Simulation summary

formula, symmetry, case, theory, remark, result, experimental value
post-perovskite calcium iridate, -, -, r²SCAN, -, D(E) averaged from about 0.2 eV below to about 0.2 eV above E_F 0.284 states/eV per atom; degree of spin polarisation around E_F -66.02 %; maximum local spin moment 0.614 μ_B, -
NaTiSSe, Pmm2, -, GGA-PBEsol, -, D(E) averaged from about 0.2 eV below to about 0.2 eV above E_F 0.657 states/eV per atom; degree of spin polarisation around E_F 71.87 %; maximum local spin moment 0.713 μ_B, -
NiAs-type molybdenum mononitride, P63/mmc, +1.5% biaxial strain in the (0001) plane, LDA (VWN), -, D(E) averaged from about 0.2 eV below to about 0.2 eV above E_F 0.491 states/eV per atom; Fermi velocity averaged over the Fermi surface 6.707 10⁵ m/s, -
Cu3Ag3Sn2, Pm, -, GGA-PBEsol, doubtful, D(E) averaged from about 0.2 eV below to about 0.2 eV above E_F 0.373 states/eV per atom, -
GaAlO3, Pm-3m, on the lattice of ScAlO3, revTPSS, -, D(E) averaged from about 0.2 eV below to about 0.2 eV above E_F 0.375 states/eV per atom, -
MgMo4Al, C2/m, -, GGA-PBEsol, -, D(E) averaged from about 0.2 eV below to about 0.2 eV above E_F 0.770 states/eV per atom, -
CsHgSe, Cmcm, on the lattice of CsAuSe, GGA-PBE, -, D(E) averaged from about 0.2 eV below to about 0.2 eV above E_F 1.012 states/eV per atom, -
NbTi, Cmmm, -, GGA-PBE, -, D(E) averaged from about 0.2 eV below to about 0.2 eV above E_F 1.641 states/eV per atom; Fermi velocity averaged over the Fermi surface 3.735 10⁵ m/s, -
WC-type NbN, P-6m2, +3% biaxial strain in the (0001) plane, optB88-vdW, -, D(E) averaged from about 0.2 eV below to about 0.2 eV above E_F 0.138 states/eV per atom, -
TaMo3Se8, -, sheet, r²SCAN, -, D(E) averaged from about 0.2 eV below to about 0.2 eV above E_F 0.357 states/eV per atom, -
RhCuAl2, P4mm, -1% biaxial strain in the (001) plane, r²SCAN, -, D(E) averaged from about 0.2 eV below to about 0.2 eV above E_F 0.400 states/eV per atom; Fermi velocity averaged over the Fermi surface 5.032 10⁵ m/s, -
bcc cobalt, -, -, rSCAN, -, D(E) averaged from about 0.2 eV below to about 0.2 eV above E_F 0.934 states/eV per atom; Fermi velocity averaged over the Fermi surface 4.956 10⁵ m/s; degree of spin polarisation around E_F -73.60 %; maximum local spin moment 2.097 μ_B, "Co (Im-3m): ordered moment 1.7 μB (film, for Co)"
Mg5Au, R32, -, GGA-PBEsol, -, D(E) averaged from about 0.2 eV below to about 0.2 eV above E_F 0.310 states/eV per atom, -
FeB-type titanium monosilicide, -, -, LDA, -, D(E) averaged from about 0.2 eV below to about 0.2 eV above E_F 0.303 states/eV per atom, -
L12 AuCu3, Pm-3m, -, AM05, -, D(E) averaged from about 0.2 eV below to about 0.2 eV above E_F 0.256 states/eV per atom; Fermi velocity averaged over the Fermi surface 8.601 10⁵ m/s, -
TaNb3C3, R3m, +1.5% biaxial strain in the (0001) plane, r²SCAN, -, "D(E) averaged from about 0.2 eV below to about 0.2 eV above E_F 0.307 states/eV per atom; energy difference ΔE with respect to the unstrained lattice 9.597 meV/atom; average in-plane normal stress (+ tensile, − compressive) 7.978 GPa", -
Nb2CuAl, Pmmm, -0.5% biaxial strain in the (001) plane, r²SCAN, -, "D(E) averaged from about 0.2 eV below to about 0.2 eV above E_F 0.559 states/eV per atom; energy difference ΔE with respect to the unstrained lattice 0.646 meV/atom; average in-plane normal stress (+ tensile, − compressive) -1.381 GPa", -
In2PSb, P3m1, on the lattice of In2AsSb, GGA-PBEsol, doubtful, D(E) averaged from about 0.2 eV below to about 0.2 eV above E_F 0.066 states/eV per atom, -
L12 Ni3Pt, Pm-3m, -, PW91, -, D(E) averaged from about 0.2 eV below to about 0.2 eV above E_F 1.606 states/eV per atom; Fermi velocity averaged over the Fermi surface 2.603 10⁵ m/s; degree of spin polarisation around E_F -61.43 %; maximum local spin moment 0.674 μ_B, -
ScNi2, Fd-3m, -, GGA-PBE, -, D(E) averaged from about 0.2 eV below to about 0.2 eV above E_F 0.762 states/eV per atom, -
Si7C, P-43m, +5.4% shear strain between [110] and [001], GGA-PBE, -, D(E) averaged from about 0.2 eV below to about 0.2 eV above E_F 0.073 states/eV per atom, -
PbGeCO, P3m1, -, GGA-PBEsol, doubtful, D(E) averaged from about 0.2 eV below to about 0.2 eV above E_F 0.164 states/eV per atom, -
SnSi7, Amm2, on the lattice of GeSi7, vdW-DF-C09, -, D(E) averaged from about 0.2 eV below to about 0.2 eV above E_F 0.031 states/eV per atom, -
Si5C3Ge2, R3m, +1% biaxial strain in the (0001) plane, GFN1-xTB (tight binding), -, D(E) averaged from about 0.2 eV below to about 0.2 eV above E_F 0.170 states/eV per atom, -
Ca2Au2Pb, P4/mbm, -, GGA-PBEsol, -, D(E) averaged from about 0.2 eV below to about 0.2 eV above E_F 0.398 states/eV per atom, -
KCaWNbO6, F-43m, -, r²SCAN, -, D(E) averaged from about 0.2 eV below to about 0.2 eV above E_F 0.234 states/eV per atom, -
AuGaTe2, P-3m1, on the lattice of AuAlTe2, LDA (VWN), -, D(E) averaged from about 0.2 eV below to about 0.2 eV above E_F 0.444 states/eV per atom; Fermi velocity averaged over the Fermi surface 7.318 10⁵ m/s, -
MoSnS4, Cmmm, -, rSCAN, -, D(E) averaged from about 0.2 eV below to about 0.2 eV above E_F 0.453 states/eV per atom, -
HfNbGe2Si2, C2, +1% uniaxial strain along [010], WC, -, D(E) averaged from about 0.2 eV below to about 0.2 eV above E_F 0.295 states/eV per atom, -
Al3RhN, Pm-3m, -, r²SCAN, -, D(E) averaged from about 0.2 eV below to about 0.2 eV above E_F 0.256 states/eV per atom, -
Hf2TiSe6, -, freestanding sheet, GGA-PBEsol, -, D(E) averaged from about 0.2 eV below to about 0.2 eV above E_F 0.206 states/eV per atom, -
PbSiSb2, P3m1, on the lattice of PbSiBi2, r²SCAN, -, D(E) averaged from about 0.2 eV below to about 0.2 eV above E_F 0.267 states/eV per atom; Fermi velocity averaged over the Fermi surface 7.476 10⁵ m/s, -